Relaxed structures from a DFT study of Ru on Dy's site in Dy2O3 (Ia-3)

They can include metastable forms and reference structures, such as a clean host or a free molecule. Learned potentials proposed many of the starting structures, and made any amorphous part.

A periodic cell (Dy31O48Ru, charge -4, net moment 1 μB), relaxed in DD-RSH-CAM:
80
Lattice="0 0 -10.5989 0 10.5989 0 10.5989 0 0" pbc="T T T"
Dy 5.268 5.281 -10.597
Dy 7.933 7.606 -10.591
Dy 2.581 2.933 -10.477
Dy 2.599 8.363 -10.549
Ru 1.202 0.308 -10.235
O 4.043 1.502 -9.605
O 6.791 3.924 -9.578
O 1.478 6.684 -9.545
O 8.872 9.063 -9.344
O 1.012 3.937 -9.203
O 6.32 6.767 -9.223
O 4.313 9.135 -9.215
O 6.665 0.998 -9.126
O 9.289 1.704 -9.091
O 9.198 6.272 -9.139
O 3.938 4.283 -9.05
O 1.381 9.376 -8.842
Dy 5.364 2.644 -8.303
Dy 10.512 7.951 -8.28
Dy 2.943 0.139 -8.097
Dy 8.307 0.023 -7.995
Dy 2.288 5.325 -7.954
Dy 7.624 5.263 -7.968
Dy 0.108 2.517 -7.732
Dy 5.301 7.986 -7.613
O 9.243 4.227 -6.811
O 3.935 6.354 -6.797
O 6.666 9.57 -6.779
O 1.414 1 -6.672
O 4.268 1.539 -6.67
O 1.02 6.772 -6.664
O 6.382 3.807 -6.648
O 9.545 9.085 -6.61
O 6.794 6.658 -6.359
O 9.143 1.358 -6.292
O 1.532 3.914 -6.347
O 3.809 9.211 -6.34
Dy 2.632 2.277 -5.273
Dy 7.992 2.964 -5.304
Dy 0.001 5.247 -5.335
Dy 5.293 5.286 -5.307
Dy 2.635 7.613 -5.328
Dy 7.936 8.288 -5.309
Dy -0.001 10.586 -5.279
Dy 5.253 10.588 -5.321
O 6.76 1.368 -4.291
O 9.065 6.618 -4.3
O 1.475 9.196 -4.305
O 3.793 3.933 -4.243
O 6.313 9.075 -3.961
O 1.023 1.475 -3.92
O 9.562 3.804 -3.93
O 4.245 6.785 -3.941
O 3.901 1.018 -3.801
O 6.66 4.234 -3.805
O 1.37 6.293 -3.844
O 9.198 9.507 -3.795
Dy 5.263 2.628 -2.987
Dy 10.595 7.909 -3.025
Dy 7.601 0.007 -2.666
Dy 8.281 5.28 -2.652
Dy 2.981 5.309 -2.609
Dy 2.275 10.509 -2.574
Dy 0.006 2.626 -2.294
Dy 5.294 7.933 -2.315
O 9.072 1.251 -1.737
O 1.234 8.788 -1.552
O 4.004 9.534 -1.564
O 1.373 4.306 -1.472
O 6.644 6.3 -1.514
O 6.284 1.467 -1.409
O 4.251 3.808 -1.375
O 9.501 6.801 -1.41
O 1.643 1.505 -1.233
O 6.811 9.2 -1.088
O 9.104 3.975 -1.04
O 3.814 6.679 -1.026
Dy 7.983 2.28 -0.054
Dy 0.009 5.341 -0.025
Dy 5.292 10.595 -0.025

A periodic cell (Dy31O48Ru, charge -5), relaxed in DD-RSH-CAM:
80
Lattice="0 0 -10.5989 0 10.5989 0 10.5989 0 0" pbc="T T T"
Dy 5.244 5.265 -10.586
Dy 7.913 7.598 -10.586
Dy 2.556 2.857 -10.464
Dy 2.608 8.386 -10.526
Ru 1.318 0.267 -10.27
O 4.103 1.557 -9.583
O 6.792 3.923 -9.576
O 1.468 6.673 -9.554
O 8.839 9.042 -9.326
O 1.01 3.934 -9.208
O 6.314 6.748 -9.214
O 4.368 9.114 -9.219
O 6.667 0.981 -9.146
O 9.267 1.733 -9.089
O 9.192 6.266 -9.145
O 3.945 4.287 -9.024
O 1.435 9.316 -8.776
Dy 5.389 2.643 -8.285
Dy 10.514 7.96 -8.288
Dy 2.942 0.149 -8.141
Dy 8.308 0.029 -8.006
Dy 2.287 5.324 -7.966
Dy 7.63 5.262 -7.97
Dy 0.133 2.489 -7.755
Dy 5.309 7.991 -7.603
O 9.25 4.233 -6.813
O 3.932 6.354 -6.796
O 6.674 9.583 -6.77
O 1.429 0.988 -6.669
O 4.288 1.548 -6.652
O 1.015 6.772 -6.665
O 6.4 3.82 -6.636
O 9.553 9.087 -6.61
O 1.534 3.911 -6.352
O 6.804 6.662 -6.355
O 9.154 1.354 -6.293
O 3.832 9.193 -6.314
Dy 2.63 2.27 -5.271
Dy 8.002 2.962 -5.311
Dy 0.006 5.249 -5.341
Dy 5.289 5.288 -5.311
Dy 2.631 7.619 -5.326
Dy 7.948 8.296 -5.311
Dy 0.018 10.585 -5.276
Dy 5.242 10.587 -5.313
O 6.764 1.369 -4.294
O 3.792 3.938 -4.252
O 9.075 6.631 -4.298
O 1.481 9.197 -4.274
O 6.323 9.065 -3.966
O 1.002 1.495 -3.941
O 9.545 3.826 -3.946
O 4.243 6.776 -3.949
O 3.899 1.031 -3.789
O 6.66 4.243 -3.81
O 1.369 6.304 -3.84
O 9.201 9.511 -3.79
Dy 5.263 2.634 -2.996
Dy 0.005 7.924 -3.007
Dy 8.279 5.291 -2.655
Dy 7.586 10.597 -2.663
Dy 2.975 5.297 -2.6
Dy 2.27 10.537 -2.503
Dy 10.575 2.64 -2.304
Dy 5.302 7.908 -2.328
O 9.038 1.26 -1.749
O 4.025 9.491 -1.63
O 1.344 4.337 -1.496
O 6.643 6.279 -1.502
O 1.187 8.834 -1.497
O 6.265 1.46 -1.423
O 4.255 3.8 -1.386
O 9.491 6.807 -1.408
O 1.57 1.575 -1.29
O 6.803 9.193 -1.089
O 9.081 3.981 -1.046
O 3.815 6.666 -1.035
Dy 7.962 2.274 -0.059
Dy 5.226 0.003 -0.049
Dy 0.009 5.339 -0.027

A periodic cell (Dy31O48Ru, charge -2, net moment 1 μB), relaxed in DD-RSH-CAM:
80
Lattice="0 0 -10.5989 0 10.5989 0 10.5989 0 0" pbc="T T T"
Ru 10.597 0.012 -10.588
Dy 2.615 2.944 -10.597
O 6.774 3.931 -9.564
O 1.495 6.66 -9.567
O 3.813 1.377 -9.55
O 9.064 9.241 -9.537
O 1.054 3.818 -9.22
O 6.358 6.802 -9.24
O 4.282 9.117 -9.222
O 6.629 1.026 -9.11
O 9.32 1.755 -9.06
O 3.924 4.252 -9.105
O 9.227 6.347 -9.123
O 1.405 9.533 -9.12
Dy 0 8.026 -8.359
Dy 5.298 2.643 -8.298
Dy 2.957 0.003 -7.991
Dy 8.329 0.046 -8.009
Dy 2.302 5.307 -7.961
Dy 7.62 5.287 -7.973
Dy 0.001 2.645 -7.614
Dy 5.314 7.967 -7.62
O 1.379 1.049 -6.784
O 9.226 4.264 -6.783
O 3.938 6.347 -6.814
O 6.684 9.566 -6.806
O 4.252 1.505 -6.668
O 6.351 3.801 -6.674
O 1.035 6.805 -6.698
O 9.563 9.112 -6.69
O 6.801 6.665 -6.363
O 3.805 9.226 -6.365
O 9.118 1.375 -6.288
O 1.52 3.944 -6.332
Dy 2.641 2.29 -5.286
Dy 7.961 2.984 -5.291
Dy 5.299 5.297 -5.309
Dy 10.598 5.294 -5.309
Dy 2.639 7.608 -5.326
Dy 7.959 8.3 -5.328
Dy 5.298 10.595 -5.307
Dy 10.598 10.593 -5.307
O 3.799 3.927 -4.251
O 9.076 6.644 -4.284
O 1.482 9.217 -4.329
O 6.792 1.366 -4.25
O 1.034 1.478 -3.924
O 9.563 3.785 -3.916
O 4.247 6.79 -3.939
O 6.348 9.087 -3.948
O 3.914 1.024 -3.81
O 6.657 4.244 -3.802
O 1.373 6.325 -3.834
O 9.218 9.543 -3.825
Dy 5.28 2.624 -2.991
Dy -0.001 7.943 -3.008
Dy 8.293 5.283 -2.655
Dy 2.978 5.304 -2.643
Dy 2.27 10.545 -2.605
Dy 7.638 10.591 -2.623
Dy -0.001 2.565 -2.254
Dy 5.3 7.951 -2.319
O 1.282 8.83 -1.562
O 9.191 1.062 -1.493
O 1.37 4.245 -1.49
O 6.673 6.341 -1.509
O 3.97 9.565 -1.505
O 6.315 1.477 -1.392
O 4.239 3.792 -1.372
O 9.544 6.774 -1.395
O 1.533 1.349 -1.075
O 6.787 9.214 -1.063
O 9.103 3.935 -1.048
O 3.825 6.661 -1.05
Dy 7.966 2.296 -0.011
Dy -0.001 5.296 -0.006
Dy 5.3 5.295 -0.006
Dy 7.982 7.645 -0.015
Dy 2.631 8.298 -0.005
Dy 5.298 10.596 -0.009

A periodic cell (Dy31O48Ru, charge -2, net moment 3 μB), relaxed in DD-RSH-CAM with forces of up to 0.14 eV/Å left:
80
Lattice="0 0 -10.5989 0 10.5989 0 10.5989 0 0" pbc="T T T"
Dy 2.614 8.311 -10.584
O 6.789 3.918 -9.572
O 1.493 6.647 -9.571
O 3.804 1.377 -9.549
O 8.967 9.14 -9.441
O 1.056 3.803 -9.225
O 6.342 6.779 -9.232
O 4.301 9.111 -9.227
O 6.647 1.032 -9.111
O 9.429 1.633 -9.147
O 3.938 4.263 -9.095
O 9.218 6.295 -9.121
O 1.459 9.426 -8.975
Dy 5.305 2.641 -8.307
Dy 10.574 7.979 -8.322
Dy 8.315 0.024 -7.991
Dy 2.3 5.304 -7.963
Dy 7.609 5.278 -7.969
Dy 2.985 10.588 -7.963
Dy 10.591 2.639 -7.62
Dy 5.317 7.958 -7.618
O 1.381 1.054 -6.801
O 9.223 4.253 -6.789
O 3.934 6.345 -6.809
O 6.679 9.562 -6.798
O 4.265 1.507 -6.667
O 6.349 3.793 -6.672
O 1.032 6.787 -6.685
O 9.56 9.101 -6.657
O 6.801 6.661 -6.356
O 9.113 1.377 -6.302
O 1.511 3.937 -6.343
O 3.818 9.22 -6.349
Dy 2.642 2.299 -5.299
Dy 7.962 2.987 -5.287
Dy 0 5.295 -5.307
Dy 5.3 5.297 -5.306
Dy 2.636 7.607 -5.327
Dy 7.954 8.292 -5.313
Dy 0 10.595 -5.308
Dy 5.299 10.595 -5.306
O 6.781 1.372 -4.264
O 3.798 3.93 -4.259
O 9.089 6.655 -4.272
O 1.485 9.215 -4.311
O 1.036 1.49 -3.956
O 9.566 3.806 -3.928
O 4.248 6.799 -3.943
O 6.332 9.084 -3.948
O 3.919 1.03 -3.817
O 6.664 4.246 -3.804
O 1.375 6.339 -3.825
O 9.217 9.538 -3.815
Dy 5.28 2.634 -2.994
Dy 0.007 7.953 -2.994
Dy 7.61 0.001 -2.651
Dy 8.296 5.29 -2.651
Dy 2.99 5.312 -2.646
Dy 2.284 10.569 -2.622
Dy 0.025 2.613 -2.291
Dy 5.294 7.95 -2.308
O 9.138 1.166 -1.641
O 1.38 4.298 -1.491
O 6.658 6.329 -1.519
O 1.168 8.96 -1.467
O 3.951 9.559 -1.503
O 6.298 1.481 -1.387
O 4.256 3.813 -1.382
O 9.543 6.789 -1.391
O 1.629 1.451 -1.173
O 6.792 9.214 -1.063
O 9.104 3.945 -1.044
O 3.809 6.674 -1.042
Dy 7.984 2.282 -0.03
Dy 2.643 2.982 -0.013
Dy 5.299 5.296 -0.008
Dy 10.597 5.296 -0.007
Dy 7.956 7.607 -0.005
Ru 0.002 10.594 -0.008
Dy 5.298 10.596 -0.009

A periodic cell (Dy31O48Ru, charge +5, net moment 2 μB), relaxed in HSE06 with forces of up to 0.16 eV/Å left:
80
Lattice="0 0 -10.5989 0 10.5989 0 10.5989 0 0" pbc="T T T"
Dy 7.841 2.371 -10.576
Dy 2.671 3.081 -10.536
Ru 0.114 10.452 -10.429
O 9.336 9.357 -9.811
O 9.835 1.267 -9.616
O 3.721 1.353 -9.619
O 6.8 3.933 -9.559
O 1.465 6.752 -9.543
O 1.017 3.857 -9.222
O 6.335 6.829 -9.245
O 4.141 9.106 -9.227
O 1.196 9.782 -9.176
O 6.688 1.062 -9.11
O 3.914 4.256 -9.091
O 9.205 6.419 -9.109
Dy 5.303 2.691 -8.259
Dy 10.574 7.853 -8.231
Dy 3.025 0.059 -7.87
Dy 2.314 5.334 -7.925
Dy 7.597 5.339 -7.933
Dy 8.238 10.565 -7.927
Dy 0.066 2.711 -7.6
Dy 5.262 7.939 -7.612
O 1.36 1.036 -6.788
O 9.236 4.262 -6.824
O 3.903 6.364 -6.78
O 6.665 9.571 -6.828
O 4.237 1.505 -6.691
O 6.336 3.816 -6.694
O 1.024 6.809 -6.659
O 9.527 9.116 -6.722
O 9.088 1.376 -6.511
O 1.474 3.913 -6.357
O 6.777 6.695 -6.348
O 3.779 9.249 -6.327
Dy 5.296 0.009 -5.299
Dy 10.581 0.016 -5.309
Dy 2.653 2.33 -5.276
Dy 7.927 2.983 -5.345
Dy 5.284 5.308 -5.299
Dy 10.585 5.304 -5.297
Dy 2.648 7.617 -5.264
Dy 7.911 8.282 -5.317
O 6.81 1.361 -4.264
O 3.802 3.918 -4.252
O 9.091 6.7 -4.247
O 1.475 9.237 -4.158
O 9.55 3.785 -3.934
O 4.232 6.784 -3.911
O 6.336 9.107 -3.921
O 3.918 1.041 -3.785
O 1.047 1.495 -3.848
O 6.678 4.248 -3.834
O 1.336 6.349 -3.772
O 9.222 9.617 -3.78
Dy 5.315 2.676 -2.995
Dy 10.516 7.916 -3.013
Dy 2.333 0.015 -2.711
Dy 2.979 5.28 -2.669
Dy 8.253 5.288 -2.676
Dy 7.537 10.539 -2.689
Dy 10.571 2.744 -2.367
Dy 5.27 7.929 -2.328
O 1.359 4.161 -1.502
O 6.669 6.353 -1.498
O 3.845 9.532 -1.495
O 9.513 0.713 -1.402
O 6.436 1.504 -1.371
O 4.258 3.801 -1.358
O 9.555 6.779 -1.378
O 0.719 9.35 -1.171
O 9.087 3.85 -1.064
O 3.767 6.677 -1.028
O 6.753 9.23 -1.023
O 1.436 1.123 -0.601
Dy 7.903 7.586 -0.07
Dy 5.29 5.319 0
Dy 10.578 5.31 -0.003
Dy 2.707 8.251 -0.014
Dy 5.279 10.588 -0.013

A periodic cell (Dy31O48Ru, charge +4, net moment 3 μB), relaxed in HSE06 with forces of up to 0.11 eV/Å left:
80
Lattice="0 0 -10.5989 0 10.5989 0 10.5989 0 0" pbc="T T T"
Dy 7.948 2.321 -10.585
Dy 2.684 8.291 -10.596
Dy 2.67 3.047 -10.535
Ru 10.542 10.46 -10.491
O 9.266 9.338 -9.799
O 3.784 1.37 -9.613
O 6.829 3.914 -9.578
O 1.494 6.725 -9.548
O 9.913 1.25 -9.405
O 1.023 3.838 -9.225
O 6.334 6.81 -9.25
O 4.177 9.111 -9.237
O 1.193 9.745 -9.233
O 6.747 1.046 -9.121
O 3.918 4.244 -9.107
O 9.22 6.429 -9.115
Dy 5.324 2.661 -8.292
Dy 0.018 7.888 -8.261
Dy 2.996 0.058 -7.93
Dy 2.324 5.321 -7.93
Dy 7.611 5.321 -7.949
Dy 8.278 10.569 -7.908
Dy 0.074 2.68 -7.591
Dy 5.274 7.941 -7.617
O 1.381 1.039 -6.767
O 9.245 4.251 -6.828
O 3.915 6.361 -6.787
O 6.68 9.571 -6.825
O 4.249 1.496 -6.699
O 6.345 3.81 -6.7
O 1.042 6.816 -6.668
O 9.547 9.105 -6.73
O 9.102 1.368 -6.457
O 1.499 3.921 -6.351
O 6.784 6.683 -6.361
O 3.776 9.249 -6.352
Dy 0.001 0.004 -5.308
Dy 5.295 0.006 -5.306
Dy 2.674 2.326 -5.287
Dy 7.932 2.985 -5.344
Dy -0.001 5.302 -5.309
Dy 5.297 5.299 -5.308
Dy 2.662 7.617 -5.273
Dy 7.929 8.277 -5.324
O 6.822 1.352 -4.259
O 9.103 6.686 -4.252
O 3.821 3.917 -4.245
O 1.498 9.236 -4.149
O 1.051 1.507 -3.87
O 9.547 3.788 -3.94
O 4.249 6.79 -3.92
O 6.351 9.114 -3.917
O 3.917 1.033 -3.774
O 6.683 4.244 -3.826
O 1.351 6.347 -3.781
O 9.225 9.565 -3.841
Dy 5.332 2.661 -2.987
Dy 10.528 7.922 -3.025
Dy 2.308 0.031 -2.697
Dy 2.991 5.284 -2.665
Dy 8.263 5.289 -2.68
Dy 7.605 10.533 -2.698
Dy 10.573 2.736 -2.358
Dy 5.264 7.945 -2.322
O 1.371 4.167 -1.506
O 6.667 6.354 -1.51
O 3.843 9.563 -1.488
O 6.486 1.503 -1.375
O 4.252 3.78 -1.358
O 9.566 6.799 -1.378
O 9.507 0.807 -1.306
O 9.103 3.889 -1.064
O 0.704 9.327 -1.145
O 3.772 6.684 -1.032
O 6.779 9.23 -1.043
O 1.231 1.195 -0.749
Dy 7.894 7.569 -0.071
Dy 5.306 0.007 -0.014
Dy 5.297 5.297 -0.009
Dy 10.596 5.314 -0.003

A periodic cell (Dy31O48Ru, charge -2, net moment 3 μB), relaxed in HSE06:
80
Lattice="0 0 -10.5989 0 10.5989 0 10.5989 0 0" pbc="T T T"
Dy 5.303 0.006 -10.596
Dy 2.633 2.978 -10.588
Dy 0.003 5.306 -10.594
Dy 5.301 5.304 -10.593
Dy 7.969 7.629 -10.59
Dy 2.62 8.324 -10.574
Ru 0.078 0.077 -10.531
O 6.794 3.929 -9.562
O 1.497 6.657 -9.56
O 3.815 1.384 -9.54
O 8.981 9.157 -9.428
O 1.054 3.823 -9.211
O 6.348 6.793 -9.222
O 4.302 9.118 -9.217
O 6.649 1.036 -9.099
O 9.42 1.643 -9.13
O 3.944 4.27 -9.079
O 9.225 6.309 -9.105
O 1.446 9.437 -8.976
Dy 5.311 2.649 -8.293
Dy 10.576 7.985 -8.297
Dy 2.981 0.002 -7.961
Dy 8.316 0.028 -7.974
Dy 2.308 5.315 -7.952
Dy 7.616 5.285 -7.958
Dy 0.008 2.635 -7.619
Dy 5.319 7.968 -7.606
O 1.388 1.054 -6.784
O 9.235 4.261 -6.783
O 3.942 6.353 -6.797
O 6.681 9.569 -6.786
O 4.271 1.514 -6.657
O 6.352 3.8 -6.658
O 1.038 6.795 -6.669
O 9.565 9.105 -6.639
O 9.12 1.381 -6.292
O 1.52 3.946 -6.329
O 6.808 6.667 -6.342
O 3.817 9.234 -6.338
Dy 0.005 0.003 -5.296
Dy 5.306 0.005 -5.293
Dy 2.652 2.306 -5.291
Dy 7.968 2.992 -5.281
Dy 0.004 5.305 -5.295
Dy 5.304 5.303 -5.295
Dy 2.642 7.617 -5.311
Dy 7.958 8.301 -5.297
O 9.09 6.663 -4.26
O 1.491 9.225 -4.295
O 6.796 1.377 -4.249
O 3.799 3.941 -4.244
O 1.041 1.501 -3.95
O 9.569 3.813 -3.921
O 4.258 6.807 -3.931
O 6.341 9.095 -3.932
O 3.93 1.04 -3.804
O 6.667 4.257 -3.791
O 1.378 6.346 -3.806
O 9.226 9.551 -3.801
Dy 5.288 2.642 -2.982
Dy 0.01 7.968 -2.972
Dy 7.633 0.011 -2.629
Dy 2.993 5.321 -2.627
Dy 8.3 5.299 -2.638
Dy 2.295 10.577 -2.617
Dy 0.026 2.625 -2.294
Dy 5.299 7.961 -2.299
O 9.171 1.161 -1.598
O 1.379 4.3 -1.482
O 6.663 6.34 -1.506
O 1.172 8.983 -1.451
O 3.958 9.569 -1.494
O 6.31 1.491 -1.375
O 4.258 3.814 -1.364
O 9.549 6.798 -1.374
O 1.636 1.459 -1.172
O 9.107 3.955 -1.034
O 3.812 6.684 -1.027
O 6.799 9.226 -1.049
Dy 7.984 2.293 -0.017

A periodic cell (Dy31O48Ru, charge -2, net moment 3 μB), relaxed in DD-RSH-CAM with forces of up to 0.13 eV/Å left:
80
Lattice="0 0 -10.5989 0 10.5989 0 10.5989 0 0" pbc="T T T"
Dy 5.301 0.005 -10.596
Dy 2.631 2.975 -10.591
Dy 0.002 5.305 -10.595
Dy 5.3 5.305 -10.593
Dy 7.968 7.63 -10.586
Dy 2.619 8.323 -10.576
Ru 0.106 0.096 -10.508
O 6.788 3.928 -9.559
O 1.496 6.657 -9.562
O 3.811 1.383 -9.537
O 8.984 9.159 -9.428
O 1.055 3.821 -9.211
O 6.347 6.79 -9.22
O 4.301 9.117 -9.217
O 6.647 1.037 -9.101
O 9.407 1.648 -9.12
O 3.94 4.268 -9.082
O 9.223 6.31 -9.107
O 1.457 9.426 -8.967
Dy 5.308 2.647 -8.295
Dy 10.575 7.984 -8.299
Dy 8.315 0.029 -7.974
Dy 2.304 5.314 -7.954
Dy 7.616 5.287 -7.959
Dy 2.985 10.593 -7.955
Dy 0 2.637 -7.619
Dy 5.323 7.967 -7.606
O 1.389 1.058 -6.788
O 9.232 4.262 -6.78
O 3.938 6.356 -6.799
O 6.682 9.568 -6.783
O 4.271 1.511 -6.657
O 6.353 3.8 -6.663
O 1.04 6.793 -6.67
O 9.562 9.105 -6.643
O 9.118 1.382 -6.288
O 1.517 3.943 -6.331
O 6.807 6.667 -6.343
O 3.823 9.23 -6.335
Dy 0.006 0.003 -5.299
Dy 5.309 0.004 -5.291
Dy 2.652 2.307 -5.292
Dy 7.966 2.994 -5.281
Dy 0.005 5.306 -5.295
Dy 5.302 5.302 -5.297
Dy 2.643 7.614 -5.31
Dy 7.96 8.301 -5.299
O 9.094 6.667 -4.256
O 1.492 9.222 -4.297
O 6.795 1.379 -4.247
O 3.802 3.937 -4.243
O 1.042 1.501 -3.954
O 9.567 3.816 -3.921
O 4.258 6.805 -3.929
O 6.345 9.095 -3.929
O 3.931 1.043 -3.808
O 6.668 4.257 -3.792
O 1.38 6.346 -3.807
O 9.227 9.549 -3.803
Dy 5.29 2.642 -2.982
Dy 0.013 7.969 -2.972
Dy 7.634 0.012 -2.628
Dy 2.993 5.319 -2.628
Dy 8.3 5.299 -2.638
Dy 2.295 10.578 -2.623
Dy 0.023 2.624 -2.295
Dy 5.299 7.96 -2.297
O 9.165 1.167 -1.6
O 1.38 4.297 -1.482
O 6.665 6.341 -1.504
O 1.173 8.989 -1.454
O 3.956 9.566 -1.495
O 6.311 1.491 -1.374
O 4.257 3.815 -1.365
O 9.547 6.798 -1.374
O 1.64 1.463 -1.187
O 6.797 9.226 -1.05
O 9.106 3.953 -1.036
O 3.812 6.683 -1.031
Dy 7.983 2.294 -0.015
